Mg3Ag2 intermetallic (I4/mmm) by r2SCAN+rVV10 -> density 5.15 g/cc, energy above the convex hull of competing phases 6 meV/atom, cohesive energy per atom 2.52 eV per atom, DOS at the Fermi level 0.26 per eV per atom
Ni16GeP5 (P-1), (1 0 -1) slab, no spin by r²SCAN -> surface energy per unit area 1.90 J/m²
Y2TeS2 (P-3m1), no spin by r2SCAN+rVV10 -> density 4.66 g/cc, cohesive energy per atom 5.63 eV per atom
scandium rhodium phosphide Sc2Rh6P (Fm-3m) by PBEsol -> formation enthalpy -0.81 eV per atom
CuAuS (Cmcm) by r²SCAN -> net spin moment 0.00 Bohr magnetons per atom
Sr3Al2O6 (tristrontium aluminate) (I4/mmm) by an estimate of Ce³⁺'s light (PBEsol ΔSCF and a learned potential's force constants, scaled to measurement) -> estimated Ce³⁺ 5d–4f photoluminescence (PL) energy 1.64 eV
AgAuSc2O4 (P-3m1), (10-10) surface by r²SCAN -> H2O adsorption energy -0.86 eV
beta-LiAsSe2 by r2SCAN+rVV10 -> V/N 21.9 A^3/atom [lab value: volume = 21.74 Å³/atom (100 K, diffraction)]
Tl4SiS4 (Cc) by r2SCAN+rVV10 -> bulk modulus 23 GPa
GeSi2O6 (C2/c) by HSE06 -> formation enthalpy -2.50 eV per atom
A15 triniobium aluminide by r²SCAN -> formation enthalpy -0.22 eV per atom [lab value: formation enthalpy = -77 kJ/mol (powder, 298 K, Knudsen effusion vapour pressure)]
Au3Ga(NO2)4(NO3)16 (P-1), (0 1 -1) slab by r2SCAN+rVV10 -> surface energy per unit area 0.22 J/m²
SnGe2Si (I-42d), interstitial Pd by the study of a defect (r2SCAN, against HSE06's band edges) -> mid-gap defect formation energy in the most favourable chemical-potential limit 1.80 eV, midgap interstitial formation energy E_form relative to the elemental phase 0.78 eV
chalcopyrite copper gallium diselenide (I-42d) by derived from HSE06, and from the study of doping limits (r2SCAN, against HSE06's band edges) -> doping-limit window width 1.23 eV
AlGeTe (R-3m) by HSE06 -> computed min. direct gap 1.28 eV, computed E_g^SOC 1.21 eV
barium calcium gallium oxide BaCaGa4O8 (Imm2) by r²SCAN -> computed E_gap 3.79 eV